Simulation summary

Within MS0, GaAl₅As₄Sb₂ [P3m1] is found to have a ΔHf of -0.4 eV atom⁻¹. C3H7NO2S [P212121] was studied in r2SCAN+D3(BJ)-ATM, where its ΔHf equals -0.5 eV atom⁻¹. As measured, it has a formation enthalpy of -534 kJ/mol. Ti₄AlSiC₂ [P6̄m2] was studied in PET-OMat-S (machine-learned potential), where its ΔHf equals -0.8 eV atom⁻¹. TaPt5 [C2/m] was studied in PET-OMat-S (machine-learned potential), where its ΔHf equals -0.5 eV atom⁻¹. BaAl₂TiO₆ [R3] (R3 atomic arrangement with 33% mixed pairs) was studied in HSE06, where its ΔHf equals -3.1 eV atom⁻¹. C8H4Br2O2 [C2/c] was studied in r2SCAN+D3(BJ)-ATM (remark: doubtful: it includes the strain energy of another functional's geometry), where its ΔHf equals -0.1 eV atom⁻¹. Within r2SCAN+SOC, Mg2PtPd3 [Cmmm] is found to have a ΔHf of -0.6 eV atom⁻¹. Within PBEsol, ZnSi₅ [Cmmm] is found to have a ΔHf of 0.4 eV atom⁻¹.